Calculated properties

ZrNi4Cu (space group F-43m, no. 216), neutral Ni antisite on the Cu site, 24-atom supercell, referenced to the pure elements by SevenNet-0 (machine-learned potential) → formation energy 0.14 eV
Mg4YPt2 (space group P42/mnm) by r2SCAN → lattice constant a 7.933 Å, lattice constant c 4.458 Å, density 6.822 g/cm³, mean distance to the nearest neighbour 2.718 Å, shortest distance between two atoms 2.676 Å
YMo2Si2C (space group P4/mmm, no. 123), Ge incorporated on the Si sublattice, 1 of 16 replaced by MACE-MPA-0 (machine-learned potential) → substitution energy 0.28 eV
TaCuZn2(110) slab (space group P4/mmm, no. 123), 3.9-Å-thick slab by HSE06 → density of states within about 0.2 eV of the Fermi level 0.293 states/eV per atom
PuCl3 (space group P63/m), neutral He interstitial, 24-atom cell by PBEsol (remark: doubtful) → density of states within about 0.4 eV of the Fermi level 1.688 states/eV per atom, spin polarisation near the Fermi level 100 %
rutile SnO2 (space group P42/mnm) by PBEsol → volume 12.2 Å³ per atom [measured: volume 11.91 Å³/atom (diffraction)]
Ta7V6(10-11) slab (space group R-3m, no. 166), 8.6-Å-thick slab by r2SCAN → surface energy 2.82 J/m²
BaRhAl6 (space group P4/mmm, no. 123) by r2SCAN → density of states within about 0.4 eV of the Fermi level 0.362 states/eV per atom
double perovskite Sr2AlTaO6, Gd incorporated on the Ta sublattice, 1 of 4 replaced by PBEsol → substitution energy 5.28 eV
MgNiP (space group P63/mmc, no. 194), As incorporated on the P sublattice, 1 of 8 replaced by PBEsol → substitution energy 0.61 eV
Nb2W2Mo(110) slab (space group Fmm2, no. 42), 6.5-Å-thick slab by r2SCAN → density of states within about 0.2 eV of the Fermi level 0.967 states/eV per atom
Mg8SiSn3, slab model of the (111) surface, thickness: approx. 12 Å by HSE06 → calculated band gap 0.67 eV
Cd6S4SeTe (space group P3m1, no. 156), neutral Cd monovacancy (site 4 of 6), supercell of 36 atoms by LDA (remark: doubtful) → net spin moment of the cell 0.231 μB, largest spin moment on one atom 0.130 μB
Heusler ScPd2In (space group Fm-3m), (110) surface, 6.9 Å film by WC (remark: doubtful: it includes the strain energy of another functional's geometry) → surface energy 1.42 J/m²
Sc4AgZn2Al(10-10) slab (space group R-3m, no. 166), 5.5-Å-thick slab by r2SCAN → work function 3.25 eV
Ba2LaNbO6 (space group C2/m) by r2SCAN → calculated band gap 3.59 eV